Calculated properties

Task: estimate the RPBE result for YHg (Pm-3m).
Answer: volume 27 Å³/atom
Experimentally, it has a volume of 24.92 Å³/atom (diffraction).

Task: estimate the GGA-PBE result for Fe3Pt6Ni2Ag (C2/m, monoclinic).
Answer: volume 14 Å³/atom